DFT-PBEsol gives lithium bismuthate (LiBiO3) (space group No. 161) (in the LiNbO3 lattice) (remark: doubtful) a mean electronic dielectric constant ε∞ of 6.345 and a zero-frequency electronic refractive index (directional average) of 2.519. PET-OMat-S (machine-learned potential) predicts that hcp Re (space group P63/mmc) (-1.6% uniaxial strain along [1-100]) (remark: without LO-TO splitting) has a highest Γ-point phonon frequency of 114 cm^-1. DFT-PBE predicts that Pt3Ni2Ge2Si3 (space group No. 65) (remark: doubtful: it includes the strain energy of another functional's geometry) has an enthalpy of formation of -0.24 eV atom⁻¹. DFT (LDA) predicts that AlN (space group Pa-3) has a theoretical density of 3.469 g/cc, a ⟨dNN⟩ of 1.821 Å, a unit cell dimension a of 5.394 Å and a min. NN distance for Al of 1.821 Å. Experiment gives AlN (phase not stated) a density of 3.26 g/cm³ (298 K, hexagonal). rVV10 gives AlB3N4 (space group No. 38) a unit cell dimension a of 2.651 Å, a lattice parameter b of 13.18 Å, a c-axis lattice parameter of 9.426 Å, a theoretical density of 2.328 g/cc and a ⟨dNN⟩ of 1.518 Å. PET-OMAD-S (machine-learned potential) gives an ultrathin sheet of tin monoxide (SnO) (uniaxial strain εxx = +4.8%, x ∥ shortest lattice vector) (remark: without LO-TO splitting) a highest Γ-point phonon frequency of 472 cm^-1. PBE+D3 predicts that CuZnS2 (space group No. 26) (uniaxial strain ∥ [100]: -1.5%) has an electronic DOS in a window of about ±0.2 eV centered on the Fermi energy of 0.643 states/eV per atom. HSE06@PBE predicts that Al2AsP (space group P3m1) (-1.5% biaxial strain in the (10-10) plane) has a calculated band-gap energy of 2.18 eV. DFT-PBE gives ordered Ta0.5Nb0.5P (space group No. 174) (remark: doubtful: it includes the strain energy of another functional's geometry) an enthalpy of formation of -0.43 eV atom⁻¹. DFT-PBEsol predicts that α-Ti (space group P63/mmc) (at 8 GPa) has a unit cell dimension a of 2.837 Å, a c-axis lattice parameter of 4.490 Å, a theoretical density of 5.078 g/cc, a ⟨dNN⟩ of 2.779 Å, a smallest first-neighbour distance of titanium of 2.779 Å and a maximum distance from Ti to its first-shell neighbors of 2.837 Å. Measurements on Ti (hcp, P63/mmc) at ambient pressure find a = 2.95, c = 4.684 Å (298 K, average of several determinations). Measurements on Ti (α (hcp), P63/mmc) at ambient pressure find a density of 4.54 g/cm³ (293 K). DFT (LDA) predicts that TaNb3Bi4 (space group Pmm2) has a calculated band-gap energy of 0.00 eV. SevenNet-0 (machine-learned potential) gives Ag2SeBr6 (space group No. 225) a softest optical mode frequency at q = 0 (negative if unstable) of -72.39 cm^-1. rev-vdW-DF2 predicts that CuSnO2 (space group P4mm) has an average volume per atom of 15.5 Å3/atom. DFT-PBEsol predicts that ordered PbHf0.5Ti0.5O3 (space group No. 123) has an enthalpy of formation of -2.50 eV atom⁻¹. SevenNet-0 (machine-learned potential) gives KLaSn2O6 (space group No. 121) an average volume per atom of 13.7 Å3/atom. DFT-r2SCAN predicts that HfNb2N3 (space group No. 123) (P = 3 GPa) has a unit cell dimension a of 3.129 Å, a c-axis lattice parameter of 13.36 Å, a theoretical density of 10.32 g/cc, a ⟨dNN⟩ of 2.191 Å, a smallest first-neighbour distance of hafnium of 2.199 Å and a maximum distance from Hf to its first-shell neighbors of 2.233 Å. DFT-PBE gives TiMo2Co2Si3 (space group Cmcm) (at 2 GPa) a maximum distance from Mo to its first-shell neighbors of 3.151 Å and a ΔV/V0 of -0.923 %. DFT-PBEsol predicts that 2H-gallium arsenide has an average volume per atom of 23.1 Å3/atom. As measured, GaAs (F-43m) has a volume of 22.59 Å³/atom (diffraction). DFT-PBEsol gives delta′-NbN (space group P63/mmc) (started as P63/mmc) an average volume per atom of 10.4 Å3/atom. When it is measured, the volume is 10.55 Å³/atom (diffraction). HSEsol gives Sc2InN3 (space group No. 164) (under biaxial strain of +2% in the (0001) plane) a calculated Eg^dir of 3.427 eV. DFT-PBE predicts that KAuS5 (space group No. 72) (applied [010]–[001] shear of +2.4%) has a ⟨dNN⟩ of 2.300 Å, a smallest first-neighbour distance of gold of 2.320 Å and a maximum distance from Au to its first-shell neighbors of 2.320 Å. DFT-PBE gives TiVO4 (space group No. 65) (in the WVO4 lattice) a ⟨dNN⟩ of 1.932 Å and an average of the 6 shortest interatomic distances from the Ti site of 1.990 Å. PBE+rVV10L gives CSiO4 (space group No. 216) an enthalpy of formation of -1.69 eV atom⁻¹. DFT-PBEsol predicts that NiInSn2 (space group No. 187) (remark: doubtful) has an electronic DOS in a window of about ±0.2 eV centered on the Fermi energy of 0.607 states/eV per atom. DFT-PBE predicts that a sheet of SnSSe (+6% biaxial strain in its plane) has a hole effective mass mh* harmonically averaged over directions of 1.885 m₀, a strain energy per atom of 62.33 meV/atom and a mean normal membrane stress (tension positive) of 3.520 N/m. DFT-r2SCAN predicts that La5Bi3 (space group No. 193) has an electronic DOS in a window of about ±0.4 eV centered on the Fermi energy of 0.929 states/eV per atom. DFT (LDA) gives MoSSe (space group No. 186) (uniaxial strain ∥ [1-100]: +1.6%) a softest optical mode frequency at q = 0 (negative if unstable) of 30.88 cm^-1. DFT-PBEsol predicts that Sr2ZrSnO6 (space group No. 83) has an electron band mass of 0.45 m₀. MACE-MPA-0 (machine-learned potential) gives ordered WGe0.5Si0.5O4 (space group No. 35) a softest optical mode frequency at q = 0 (negative if unstable) of 123.7 cm^-1. DFT-PBEsol gives hcp Ru (space group P63/mmc) (+1.5% biaxial strain in the (10-10) plane) an average volume per atom of 13.6 Å3/atom. In the lab, unstrained Ru (P63/mmc) shows a volume of 13.57 Å³/atom (diffraction). r2SCAN+D4 predicts that InGaSSe (space group P3m1) (+3.6% biaxial strain in the (0001) plane) has a softest optical mode frequency at q = 0 (negative if unstable) of 20.16 cm^-1. PET-MAD-S 1.6+D3(BJ) (machine-learned potential) predicts that ordered InP0.5As0.5 (space group No. 156) (ordered P3m1 structure with 33% unlike-atom pairs) has a relative energy vs. the P3m1 ordering with 17% heteroatomic pairs of 0.064 meV/atom.